Calculated properties

We ran GGA-PBEsol on GeZrSi2O8 (space group Amm2) (at 1.5 GPa) (remark: doubtful) and found that its directionally averaged hole effective mass (harmonic mean) is 4.197 m_0.
When AuSb4 (space group C2/c) is calculated with GGA-PBEsol, the density of states within about 0.2 eV of the Fermi energy is 0.438 states/eV per atom.
When GaP (space group F-43m, No. 216) (at the lattice parameters of GaAs) is calculated with GGA-PBE, the arithmetic mean of the Voigt and Reuss shear moduli is 42.75 GPa, the Hill Young's modulus E_H is 95.10 GPa, the elastic constant C11 is 86.10 GPa, the elastic constant C12 is 18.25 GPa and the elastic constant C44 is 49.91 GPa. Experiment gives GaP (zincblende, F-43m) a C11 of 141.2 GPa (single crystal, 300 K, n-type, 1-8e16 cm-3). Experiment gives unstrained GaP (F-43m) a shear modulus of 56.5 GPa, a Young's modulus of 140 GPa and a C44 of 70.3 GPa (quoted from Yogurtcu et al. 1981). Experiment gives unstrained GaP (zincblende, F-43m) a C12 of 63 GPa.
We ran DFT-LDA on YFeO3 (space group P63/mmc) (remark: not the ground state) and found that its density of states within about 0.2 eV of the Fermi energy is 0.742 states/eV per atom, its spin polarization ratio near the Fermi energy is -70.19 % and its maximum local spin moment is 2.615 μB.
We ran r²SCAN on Sr2FeNbO6 (space group P4/mmm) (+4.5% biaxial strain in the (110) plane) and found that its net magnetization is 0.47 Bohr magnetons per atom.
When GaSc2N3 (space group C2/m, No. 12) is calculated with DFT-LDA, the atomic volume is 10.4 Å³ per atom.
We ran GGA-PBEsol on CoPtPdNi (space group P4mm) and found that its density of states within about 0.2 eV of the Fermi energy is 1.174 states/eV per atom, its avg. Fermi velocity v_F is 3.206 10⁵ m/s, its spin polarization ratio near the Fermi energy is -63.69 % and its maximum local spin moment is 1.960 μB.
When MgZnZr2O6 (space group R3) is calculated with MACE-MPA-0 (machine-learned potential) (remark: without LO-TO splitting), the maximum zone-center phonon frequency (no LO-TO splitting) is 696 cm^-1.
We ran GGA-PBE on NbBiCs4I12 (space group R-3m, No. 166) and found that its a is 8.634 Å, its lattice constant c is 41.82 Å, its volumetric mass density is 4.348 g/cc and its average nearest-neighbor distance is 3.169 Å.
We ran MACE-MPA-0 (machine-learned potential) on NbHfSrPbO6 (space group F-43m, No. 216) (under biaxial strain of -0.5% in the (001) plane) and found that its ΔE vs. the undeformed cell is 0.723 meV per atom and its average of the two in-plane principal stresses (tension taken as positive) is -1.649 GPa.
When SnSi5C6 (space group P3m1, No. 156) is calculated with RPBE (remark: doubtful: it includes the strain energy of another functional's geometry), the formation energy per atom is 0.07 eV/atom.
We ran HSE06@PBE on M'-TaLuO4 (space group P2/c, No. 13) and found that its calculated bandgap is 6.05 eV.
We ran PBE+D3(BJ) on InAlO3 (space group R32) (remark: doubtful) and found that its directionally averaged hole effective mass (harmonic mean) is 1.931 m_0.
We ran revPBE on CsCl-type CsH (space group Pm-3m) (+0.75% shear strain between [110] and [001]) and found that its directionally averaged hole effective mass (harmonic mean) is 0.539 m_0.
When CoRhNi (space group P3m1, No. 156) is calculated with GGA-PBEsol (remark: doubtful), the net magnetization is 0.00 Bohr magnetons per atom.
When WNbO4 (space group P21/c, No. 14) (at 4 GPa) is calculated with vdW-DF-cx, the density of states within about 0.4 eV of the Fermi energy is 0.911 states/eV per atom.
When ZrTa2Si6 (space group C222, No. 21) is calculated with TPSS, the calculated bandgap is 0.00 eV.
When Sc2InAl2N5 (space group Immm) is calculated with GGA-PBE, the average electron effective mass is 0.67 m_0.
When Ti2CaBaO6 (space group P4/mmm, No. 123) is calculated with r²SCAN, the a is 3.931 Å, the lattice constant c is 7.848 Å, the volumetric mass density is 5.056 g/cc and the average nearest-neighbor distance is 2.107 Å.
We ran GGA-PBE on VO2 (space group I41/amd, No. 141) and found that its atomic volume is 11.0 Å³ per atom. In experiments on VO2 (P21/c), the volume is 9.84 Å³/atom (diffraction).
We ran GGA-PBE on a two-dimensional crystal of Pt4SeS7 (ε_biax = +0.5% in plane) and found that its directionally averaged hole effective mass (harmonic mean) is 0.791 m_0, its ΔE vs. the undeformed cell is 0.449 meV per atom and its mean in-plane stress (σ_xx + σ_yy)/2 (negative in compression) is 0.521 N/m.
When Ti2HfSr3O9 (space group P4/mmm, No. 123) (under biaxial strain of +2% in the (001) plane) is calculated with SevenNet-l3i5 (machine-learned potential), the ΔE vs. the undeformed cell is 11.08 meV per atom and the average of the two in-plane principal stresses (tension taken as positive) is 6.607 GPa.
When Al2Ga3InN6 (space group P-4m2, No. 115) (under biaxial strain of -1.5% in the (001) plane) is calculated with MACE-MPA-0 (machine-learned potential), the atomic volume is 11.8 Å³ per atom.
We ran GGA-PBE on Zn3CdMg2O6 (space group Cm, No. 8) (remark: doubtful: the differences between the cells may be largely numerical noise or rounding) and found that its directionally averaged hole effective mass (harmonic mean) is 0.719 m_0.
When B2 CoAl (space group Pm-3m) is calculated with DFT-LDA, the atomic volume is 10.9 Å³ per atom.
When SnZrS4 (space group P-3m1, No. 164) is calculated with PBE+D3(BJ), the volumetric mass density is 4.231 g/cc, the average nearest-neighbor distance is 2.569 Å, the a is 3.650 Å, the lattice constant c is 11.50 Å and the ⟨d⟩ from the S site to its 3 NNs is 2.569 Å.
When Na3OCl (space group Pm-3m, No. 221) (under biaxial strain of +1% in the (111) plane) is calculated with DFT-LDA, the average electron effective mass is 0.35 m_0.
When AgGeN (space group P63mc, No. 186) is calculated with MS2 (remark: doubtful: it includes the strain energy of another functional's geometry), the formation energy per atom is 0.25 eV/atom.
We ran MACE-MPA-0 (machine-learned potential) on PbBaO2 (space group R-3m, No. 166) and found that its arithmetic mean of the Voigt and Reuss shear moduli is 8.46 GPa, its Hill Young's modulus E_H is 23.66 GPa, its elastic constant C11 is 47.88 GPa, its elastic constant C12 is 22.59 GPa, its elastic constant C13 is 28.84 GPa and its elastic constant C33 is 126.7 GPa.
When AlFeLa2O6 (space group R-3, No. 148) (under biaxial strain of -1.5% in the (0001) plane) is calculated with GGA-PBE (remark: not the ground state), the out-of-plane strain ε_⊥ for the (0001) orientation is 0.991 %.
When Pd2KO3 (space group R-3m, No. 166) is calculated with GGA-PBE, the atomic volume is 17.3 Å³ per atom. In the lab, it shows a volume of 16.66 Å³/atom (293 K, diffraction).
We ran GGA-PBE on MnFeNaO4 (space group Imma, No. 74) (uniaxially strained by -0.75% along [001]) and found that its longest Na–neighbour distance in the first coordination sphere is 2.174 Å and its mean strain normal to the load axis is 0.314 %.